{"compound": "Zn5Pb2S6Se", "space_group": "R3m, no. 160", "method": "PBE", "mh* (harmonic average over directions) [m_0]": 0.545}
{"compound": "AlGa5N6", "space_group": "P3m1, no. 156", "system": "-2.4% biaxial strain in the (10-10) plane", "method": "SevenNet-0 (machine-learned potential)", "E(ε) − E(0) [meV/atom]": 14.22, "average in-plane normal stress (+ tensile, − compressive) [GPa]": -8.393}
{"compound": "FeCaPb2O4", "space_group": "Pmmm, no. 47", "method": "r2SCAN", "average DOS within approximately ±0.2 eV of the Fermi level [states/eV per atom]": 0.157, "spin polarisation near the Fermi level [%]": 3.81, "highest spin moment of any atom [Bohr magnetons]": 3.416}
{"compound": "VTaS5", "space_group": "I4mm, no. 107", "system": "on the lattice of TaNbS5", "method": "PBE", "mean nearest-neighbor separation [Å]": 2.306, "mean distance between the vanadium site and the 5 closest atoms [Å]": 2.317}
{"compound": "wurtzite CdSe", "space_group": "P63mc", "method": "LDA", "volume [Å³ per atom]": 27, "experiment": "volume = 28.05 Å³/atom (diffraction)"}
{"compound": "Ga4N3P", "space_group": "P3m1, no. 156", "method": "LAK", "computed band-gap energy [eV]": 0.0}
{"compound": "Al2YLaO6", "space_group": "I-42m, no. 121", "method": "PBE", "remark": "without LO-TO splitting", "highest Γ-point phonon frequency [cm⁻¹]": 737}
{"compound": "HfSiO4", "space_group": "P21, no. 4", "method": "PBE0", "computed minimum direct band gap [eV]": 7.058}
{"compound": "TiBi2BeO6", "space_group": "P4mm, no. 99", "method": "LDA", "computed band-gap energy [eV]": 1.5}
{"compound": "Li4BN2Cl", "space_group": "P4/mmm, no. 123", "method": "PET-OMAD-S (machine-learned potential)", "remark": "without LO-TO splitting", "highest Γ-point phonon frequency [cm⁻¹]": 1656}
{"compound": "GeSb2Se2Te2", "system": "two-dimensional (2D) nanosheet, -2% uniaxial strain in its plane, at right angles to a shortest lattice vector", "method": "r2SCAN", "remark": "doubtful", "E_vac − E_CBM [eV]": 4.0}
{"compound": "VS2", "system": "two-dimensional (2D) nanosheet, +2% biaxial strain in its plane", "method": "HSE06", "computed band-gap energy [eV]": 0.7}
{"compound": "Si2GeSn", "space_group": "P-4m2, no. 115", "system": "+1% biaxial strain in the (001) plane", "method": "PBEsol", "E(ε) − E(0) [meV/atom]": 1.679, "average in-plane normal stress (+ tensile, − compressive) [GPa]": 1.163}
{"compound": "Pt3Co3Fe2", "space_group": "P-4m2, no. 115", "system": "+1.2% uniaxial strain along [001]", "method": "MACE-MPA-0 (machine-learned potential)", "E(ε) − E(0) [meV/atom]": 1.084, "stress along the uniaxial loading direction (positive for tension) [GPa]": 2.213}
{"compound": "PbSnNa2I6", "space_group": "P4/mmm, no. 123", "method": "PBEsol", "remark": "without LO-TO splitting", "highest Γ-point phonon frequency [cm⁻¹]": 125}
{"compound": "ScBiO3", "space_group": "R3m, no. 160", "system": "at 2.5 GPa", "method": "PBEsol", "lattice constant a [Å]": 5.776, "length of lattice vector c [Å]": 7.306, "density ρ [g/cm^3]": 7.125, "mean nearest-neighbor separation [Å]": 2.039, "mean distance between the scandium site and the 6 closest atoms [Å]": 2.090}
{"compound": "cubic perovskite VSrO3", "method": "PW91", "remark": "doubtful", "net spin moment [μB per atom]": 0.1}
{"compound": "Y6ZnSiN8", "space_group": "Pm, no. 6", "method": "PBEsol", "mean distance between the yttrium site and the 4 closest atoms [Å]": 2.275}
{"compound": "Al2ScYN4", "space_group": "Pmm2, no. 25", "system": "-3% biaxial strain in the (001) plane, other dimensions held", "method": "PBE", "remark": "doubtful", "electron effective mass [m_0]": 0.33}
{"compound": "face-centered cubic Pt", "method": "PBEsol", "average DOS within approximately ±0.2 eV of the Fermi level [states/eV per atom]": 1.860, "average Fermi velocity [10⁵ m/s]": 4.194}
{"compound": "Ti2SrBaO6", "space_group": "Pm, no. 6", "system": "+2.25% uniaxial strain along [010], other dimensions held", "method": "PBEsol", "remark": "doubtful: the cells may differ in a second way, such as a distortion that only some of them made, so their differences needn't come from the stated change", "mean nearest-neighbor separation [Å]": 2.083, "shortest Ti–X distance (X in the first shell) [Å]": 1.867, "longest Ti bond length in the first coordination shell [Å]": 2.115}
{"compound": "Ga2InMn9", "space_group": "P-62m, no. 189", "system": "-1% biaxial strain in the (0001) plane", "method": "PBEsol", "remark": "doubtful", "lattice constant a [Å]": 4.460, "length of lattice vector c [Å]": 8.138, "density ρ [g/cm^3]": 8.867, "mean nearest-neighbor separation [Å]": 2.441, "shortest In–X distance (X in the first shell) [Å]": 2.575, "longest In bond length in the first coordination shell [Å]": 2.656}
{"compound": "TaMo3S8", "space_group": "P-6m2", "method": "r2SCAN", "remark": "doubtful", "average DOS within approximately ±0.4 eV of the Fermi level [states/eV per atom]": 0.171}
{"compound": "LuYLa2O6", "space_group": "P21/c, no. 14", "method": "PBE", "mh* (harmonic average over directions) [m_0]": 1.077}
{"compound": "AlGaN2", "space_group": "Pmn21, no. 31", "method": "MACE-MPA-0+D3(BJ) (machine-learned potential)", "volume [Å³ per atom]": 11}
{"compound": "NbTa3N4", "space_group": "C2, no. 5", "method": "r2SCAN", "remark": "doubtful", "electron effective mass [m_0]": 0.51}
{"compound": "Sc2YN3", "space_group": "P-3m1, no. 164", "method": "PBE", "remark": "doubtful", "C44 [GPa]": 131.2, "Poisson's ratio (Voigt–Reuss–Hill average)": 0.202, "vL (polycrystal) [km/s]": 8.596, "vt (polycrystal) [km/s]": 5.253, "Debye temperature from elastic constants [K]": 743.0}
{"compound": "Ge2Si", "space_group": "C2/m, no. 12", "method": "PBEsol", "formation energy from the elements [eV atom⁻¹]": 0.0}
{"compound": "CdGe2I6", "space_group": "P-3m1, no. 164", "system": "+3% biaxial strain in the (0001) plane, other dimensions held", "method": "rev-vdW-DF2", "remark": "doubtful", "mh* (harmonic average over directions) [m_0]": 0.874}
{"compound": "corundum-type Ti2O3", "space_group": "R-3c", "method": "LDA+U", "remark": "doubtful", "average DOS within approximately ±0.2 eV of the Fermi level [states/eV per atom]": 0.189}
{"compound": "TiMgO3", "space_group": "Imma, no. 74", "method": "LDA", "mh* (harmonic average over directions) [m_0]": 0.941}
{"compound": "Ti2CaBaO6", "space_group": "P4/mmm, no. 123", "system": "-1% uniaxial strain along [001]", "method": "PBEsol", "E(ε) − E(0) [meV/atom]": 1.095, "stress along the uniaxial loading direction (positive for tension) [GPa]": -2.878}